Computed values

| Crystal | Space group | Case | Functional | E_f [eV/atom] | experiment |
|---|---|---|---|---|---|
| VMoO5 | P4/n, tetragonal | - | r²SCAN+U | -2.15 | - |
| GaNb4N3 | P6_3/mmc, hexagonal | - | r2SCAN | -0.94 | - |
| ThVO3 | Pnma, orthorhombic | - | r²SCAN+U | -3.34 | - |
| Tl2PbIn2S5 | Cm, monoclinic | - | r2SCAN | -0.66 | - |
| VCu5AgBe3 | P4mm, tetragonal | - | r2SCAN | -0.03 | - |
| MgTi3Pt4Ge4 | P-43m, cubic | - | r2SCAN | -0.84 | - |
| CsK2Na3Mo6O12 | P-3m1, trigonal | - | r²SCAN+U | -1.90 | - |
| Cs2BiSb | P2_1/c, monoclinic | - | r²SCAN+rVV10 | -0.58 | - |
| Rb4HgGa12Sb6P4 | I-43m | - | r2SCAN | -0.38 | - |
| ordered K0.5Li0.5O | P6_3/mmc, hexagonal | - | r2SCAN | -1.31 | - |
| Fe3Si | Fm-3m | - | r2SCAN | -0.20 | formation enthalpy = -103.2 kJ/mol (298 K, calorimetry by Sommer) |
| Fe2Cr2As2O9 | Pbam | - | r²SCAN+U | -1.81 | - |
| ZrNb8 | R-3, rhombohedral | - | r2SCAN | 0.04 | - |
| ScMgB4 | P6/mmm, hexagonal | - | r2SCAN | -0.54 | - |
| ZnGe7As2 | I-4m2, tetragonal | - | r2SCAN | -0.08 | - |
| Co4Si3O12 | I-42d, tetragonal | - | r2SCAN | -1.98 | - |
| ordered Na2Sn0.5Ge0.5BrCl3 | P1, triclinic | - | r²SCAN+rVV10 | -1.56 | - |
| Ag2HgGeSeS3 | Cm, monoclinic | - | r2SCAN | -0.28 | - |
| TaWSi4 | P4/mmm, tetragonal | - | r2SCAN | -0.35 | - |
| Tm8CAs6 | Fm-3m, cubic | - | r2SCAN | -1.48 | - |
| Ti3Ta2Ge3 | P6_3/mcm, hexagonal | - | r2SCAN | -0.58 | - |
| HfTaCP | Pm, monoclinic | - | r2SCAN | -1.07 | - |
| La2GeTe | R-3m, rhombohedral | - | r²SCAN+rVV10 | -1.49 | - |
| K2CuInSb2 | Ibam, orthorhombic | - | r²SCAN+rVV10 | -0.37 | - |
| NdCu2BS4 | P3_121, trigonal | - | r2SCAN | -1.03 | - |
| Hf2TiO6 | I4_1/a, tetragonal | - | r2SCAN | -3.61 | - |
| BaScSb | P4/nmm, tetragonal | - | r²SCAN+rVV10 | -0.98 | - |
| Ba5Nb2O9 | P6_3/mmc, hexagonal | - | r2SCAN | -2.96 | - |
| ZrN | P6_3/mmc, hexagonal | no spin | r2SCAN | -1.96 | ZrN (Fm-3m): formation enthalpy = -87 kcal/mol, or -1.89 eV/atom (298 K) |
| CaMgMn2O4 | Cmmm, orthorhombic | - | r2SCAN | -2.45 | - |
| Ca3Cd | P4_2/n, tetragonal | - | PBEsol | -0.18 | - |
| Si3P4 | C2/m, monoclinic | - | HSE06 | -0.11 | - |